Simulation summary

crystal & space group & case & theory & average volume per atom [A^3/atom] & observed \\
\hline
magnesite (magnesium carbonate) & - & - & SCAN & 9 & volume 9.32 Å³/atom (diffraction) \\
Ta2CSi & Pmc21 & - & DFT-r2SCAN & 14 & - \\
InGaAsSb & R3m & - & DFT (LDA) & 27 & - \\
ScGaAl2Se6 & R3, rhombohedral & - & DFT-r2SCAN & 22 & - \\
AlSc$_{3}$ & P6$_{3}$/mmc, hexagonal & - & DFT-r2SCAN & 22 & - \\
CuO & P42/mmc & +1% uniaxial strain along [100] & PET-OMat-S (machine-learned potential) & 11 & unstrained CuO (C2/c): volume 10.13 Å³/atom (diffraction) \\
Bi$_{2}$ClI$_{2}$N & P-4m2, tetragonal & - & SevenNet-l3i5 (machine-learned potential) & 29 & - \\
Hf2TiCN2 & Pm & - & PET-MAD-S 1.6 (machine-learned potential) & 11 & - \\
tungsten pentoxide (W$_{2}$O$_{5}$) & Cmmm, orthorhombic & +0.5% biaxial strain parallel to (001) & rev-vdW-DF2 & 13 & - \\
O$_{5}$SnW & I4mm, tetragonal & - & DFT-r2SCAN & 19 & - \\
rhombohedral BiFeO3 & R3c & +2% biaxial strain in the (0001) plane & MACE-MPA-0 (machine-learned potential) & 13 & unstrained BiFeO3 (R3c): volume 12.36 Å³/atom (296 K, diffraction) \\
HgSTeZn & R3m, rhombohedral & at a pressure of 6 GPa & DFT (LDA) & 24 & - \\
rock-salt AgCl & Fm-3m & started as rocksalt & DFT-PBE & 22 & volume 21.33 Å³/atom (diffraction) \\
Al$_{4}$CdMgO$_{8}$ & F-43m, cubic & - & SevenNet-0 (machine-learned potential) & 10 & - \\
boron nitride (BN) & P-6m2, hexagonal & - & GFN1-xTB (tight binding) & 9 & BN (F-43m): volume 5.91 Å³/atom (diffraction) \\
C$_{2}$NbSi & P3m1, trigonal & - & SevenNet-0 (machine-learned potential) & 12 & - \\
Mg8S7Se & P3m1 & +0.5% uniaxial strain along [1-100] & SevenNet-l3i5 (machine-learned potential) & 24 & - \\
Ba$_{2}$O$_{9}$SrTi$_{3}$ & Amm2, orthorhombic & - & MACE-MPA-0 (machine-learned potential) & 13 & - \\
rock-salt ZrN & Fm-3m & - & optB88-vdW & 12 & volume 11.99 Å³/atom (diffraction) \\
CoNiSi$_{2}$ & Pmc2$_{1}$, orthorhombic & -1.6% biaxial strain parallel to (001) & GFN1-xTB (tight binding) & 13 & - \\
NaWOH3 & P-1 & - & DFT-PBE & 11 & - \\
zinc-blende mercury telluride & - & - & SevenNet-0 (machine-learned potential) & 37 & volume 33.70 Å³/atom (diffraction) \\
ordered InP$_{0.5}$As$_{0.5}$ & P-4m2, tetragonal & at a pressure of 1 GPa & DFT-PBE & 28 & - \\
RhCu5Al2 & R-3m & - & PET-OMat-S (machine-learned potential) & 13 & - \\